- In3SiCP2N (Pm): r2SCAN volume per atom 18.3 Å³/atom
- AgInS2 (R-3m), at 4 GPa: vdW-DF2 volume per atom 21.2 Å³/atom; vs measured: AgInS2 (R-3m) at ambient pressure: volume = 19.76 Å³/atom (diffraction)
- Y4CGe2 (I4/mmm): PBEsol volume per atom 23.1 Å³/atom
- Mg3Hg4Se7 (R3m): r2SCAN volume per atom 28.2 Å³/atom
- Li5HF4 (R-3m), +3% biaxial strain in the (0001) plane: LDA volume per atom 8.0 Å³/atom
- MgMnSe2 (P4/mmm), pressurized to 10 GPa: MS-B86bl (remark: not the ground state) volume per atom 18.2 Å³/atom
- hexagonal tungsten carbide (P-6m2), -1.5% uniaxial strain parallel to [11-20]: HSE06 volume per atom 10.2 Å³/atom; vs measured: unstrained WC (P-6m2): volume = 10.38 Å³/atom (diffraction)
- ordered GaTe0.5Se0.25S0.25 (R3m): HSE06+D3(BJ) volume per atom 25.3 Å³/atom
- Y5Ti3N8 (R-3m), +1.6% uniaxial strain parallel to [1-100]: N12 volume per atom 12.2 Å³/atom
- Ti4CoNi3 (P-1), P-1 site ordering, fraction of unlike pairs = 50%: PBEsol volume per atom 13.1 Å³/atom
- Rb4F3Br (Pmmm): HSE06 volume per atom 28.5 Å³/atom
- Ti3Al4 (I4/mmm): PBEsol volume per atom 16.0 Å³/atom